Simulation summary

We ran PET-OMat-S (machine-learned potential) on Al4Ga3Sr (P4/mmm) and found that its mean atomic volume is 21 Å³ per atom.
When SiGe (Imm2) (under 2 GPa pressure) is calculated with GFN1-xTB (tight binding), the mean atomic volume is 24 Å³ per atom.
When Y3GaO (Pm-3m) is calculated with HSE06, the mean atomic volume is 21 Å³ per atom.
When TlIrMnTa (F-43m) is calculated with r2SCAN, the mean atomic volume is 16 Å³ per atom.
We ran r2SCAN on ZnMg3Cd2Te6 (P1) and found that its mean atomic volume is 33 Å³ per atom.
We ran PET-MAD-S 1.6 (machine-learned potential) on CaMgPd2Zn (I-4m2) and found that its mean atomic volume is 20 Å³ per atom.
We ran r2SCAN+SOC on WN2 (P-6m2) (ε_biax = +2.4% in the (10-10) plane) and found that its mean atomic volume is 10 Å³ per atom. Experiment gives unstrained WN2 (R-3m) a volume of 13.18 Å³/atom (diffraction).
We ran HSE06 on SnGe2C (R3m) (under 2 GPa pressure) and found that its mean atomic volume is 19 Å³ per atom.
When AlZnAsSe (R3m) is calculated with PBEsol+D3(BJ), the mean atomic volume is 22 Å³ per atom.
When Fe3Cd2Si (R-3m) is calculated with SevenNet-0 (machine-learned potential), the mean atomic volume is 15 Å³ per atom.
We ran LAK on L12 Pt3Pb (Pm-3m) and found that its mean atomic volume is 18 Å³ per atom. Experiment gives it a volume of 16.71 Å³/atom (diffraction).
When rock-salt TiC (+0.5% axial strain in the [110] direction) is calculated with GFN1-xTB (tight binding), the mean atomic volume is 10 Å³ per atom. When unstrained TiC (Fm-3m) is measured, the volume is 10.13 Å³/atom (diffraction).
We ran PBEsol on hexagonal close-packed Ti and found that its mean atomic volume is 17 Å³ per atom. In the lab, it shows a volume of 17.64 Å³/atom (diffraction).
We ran AM05 on Zr3N2 (R-3m) (under 4.5 GPa pressure) and found that its mean atomic volume is 14 Å³ per atom.
When HgCd2S2Se (P1) is calculated with LDA, the mean atomic volume is 21 Å³ per atom.
When NiCu3Ru4P4 (P-43m) is calculated with BEEF-vdW, the mean atomic volume is 14 Å³ per atom.
When AlIn5P4As2 (P3m1) is calculated with r2SCAN50, the mean atomic volume is 25 Å³ per atom.
When shandite-type In2Ni3Se2 is calculated with LDA, the mean atomic volume is 16 Å³ per atom.
We ran revTPSS on MgSrRb2Sb2 (P-4m2) and found that its mean atomic volume is 40 Å³ per atom.
We ran PET-OMat-S (machine-learned potential) on GaCuBe2Te4 (I-42m) and found that its mean atomic volume is 25 Å³ per atom.
When Nb2S (P4/nmm) is calculated with rev-vdW-DF2, the mean atomic volume is 17 Å³ per atom.
We ran r2SCAN+D3(BJ)+SOC on AlNaSiSe4 (I-4) and found that its mean atomic volume is 25 Å³ per atom.
We ran GAM on In2SeS (R3m) (remark: doubtful: it relaxed to a cell whose proportions differ from the given one's by over 8%) and found that its mean atomic volume is 29 Å³ per atom.
When CaF2-type Al2Pt (-2.4% axial strain in the [001] direction) is calculated with HSE06, the mean atomic volume is 17 Å³ per atom. As measured, unstrained Al2Pt (Fm-3m) has a volume of 17.20 Å³/atom (diffraction).
We ran GAM on Zn2Pt4HfMg (P4/mmm) and found that its mean atomic volume is 16 Å³ per atom.
We ran r2SCAN+SOC on Mo6TaTi (Amm2) and found that its mean atomic volume is 16 Å³ per atom.
We ran CHGNet 0.3.0 (machine-learned potential) on kesterite SnMgCu2S4 and found that its mean atomic volume is 21 Å³ per atom.
When Hf2SeS (Imma) is calculated with PET-OMat-S (machine-learned potential), the mean atomic volume is 19 Å³ per atom.
When AlPd2Pt (I4/mcm) is calculated with HISS, the mean atomic volume is 14 Å³ per atom.
We ran PET-OMAD-S (machine-learned potential) on Sr2AuSb (I4/mmm) and found that its mean atomic volume is 29 Å³ per atom.
When HfTe2 (P63mc) (-2% biaxial strain in the (0001) plane) is calculated with r2SCAN+rVV10, the mean atomic volume is 30 Å³ per atom.
We ran LDA on chalcopyrite BeGeN2 and found that its mean atomic volume is 9 Å³ per atom.